Calculated properties

Experimentally, EuRu4P12 (Im-3) has a saturation moment per atom of 0.35 μB (filled skutterudite, single crystal, 2 K, near saturation at 0.3 T). According to DFT (r2SCAN), filled skutterudite EuRu4P12 has a total magnetic moment per atom of 0.40 μB per atom.
Experiment gives Mg2Cu (Fddd) a volume of 18.22 Å³/atom (diffraction). At the DFT (r2SCAN) level, Mg2Cu [I4/mcm] shows an atomic volume of 17.8 Å³ per atom.
At the r²SCAN+U+rVV10 level, FeBrCl [Pmn21] shows a site magnetic moment (max.) of 3.60 μ_B, a magnetisation μ0M of 0.00 T and an E(lowest non-FM order) − E(FM) of -33 meV per magnetic atom.
At the hybrid DFT (HSE06) level, monoclinic Cs-Pd-Pb compound Cs4PdPb4 [C2/c] shows a calculated direct band gap of 0.95 eV.
According to r²SCAN+rVV10, monoclinic W3O4Cl8 [P2] has a formation enthalpy of -1.56 eV atom⁻¹.
At the DFT (PBE) level, tetragonal cesium holmium telluride (Cs5HoTe4) [P-4m2] (remark: 4f moments left out) shows a total magnetic moment per atom of 0.00 μB per atom.
According to DFT (PBE), monoclinic erbium nickel boride (ErNi2B2) [C2/c] (remark: 4f moments left out) has a total magnetic moment per atom of 0.00 μB per atom.
At the DFT (r2SCAN) level, orthorhombic NaEuPS4 [Ama2] (remark: the magnetic order is undecided) shows a total magnetic moment per atom of 1.00 μB per atom.
According to optB86b-vdW, tetragonal lutetium gold oxide (LuAuO) [P4/nmm] has an atomic volume of 16.7 Å³ per atom.
At the DFT (r2SCAN) level, FeIrSbO6 [P-421m] shows an energy relative to competing phases of 35 meV per atom.
According to DFT (r2SCAN), LiIn2SbTe2 [I-4m2] has a crystal density of 5.01 g/cm³, an energy relative to competing phases of 9 meV per atom and a cohesive energy (E_coh) of 2.84 eV atom⁻¹.
According to DFT (r2SCAN), monoclinic potassium thallium silver fluoride (K2TlAgF6) [P21/c] has a calculated band-gap energy of 1.25 eV.
According to DFT (r2SCAN), KNi5 [P6/mmm] has a site magnetic moment (max.) of 0.78 μ_B, a magnetisation μ0M of 0.47 T, a Fermi-level spin polarization magnitude of 82 % and an E(lowest non-FM order) − E(FM) of 44 meV per magnetic atom.
According to r²SCAN+rVV10, tetragonal KB(OH)4 [I41/a] has a calculated band-gap energy of 5.78 eV.
According to DFT (PBE), tetragonal rubidium niobium fluoride (RbNbF6) [I41] has a total magnetic moment per atom of 0.00 μB per atom.
At the r²SCAN+U+rVV10 level, orthorhombic CoBrCl [Pna21] shows a site magnetic moment (max.) of 2.56 μ_B, a magnetisation μ0M of 0.00 T and an E(lowest non-FM order) − E(FM) of -24 meV per magnetic atom.